{"compound": "FeSb₂", "space_group": "Pnnm", "system": "starting from orthorhombic Pnnm", "method": "PET-OMat-S (machine-learned potential)", "V/N [Å³ per atom]": 20.4, "observed": "volume = 20.32 Å³/atom (diffraction)"}
{"compound": "TiSiC2", "space_group": "R3m", "method": "GLLB-SC", "remark": "doubtful", "orientationally averaged effective hole mass (harmonic average) [m_e]": 1.425}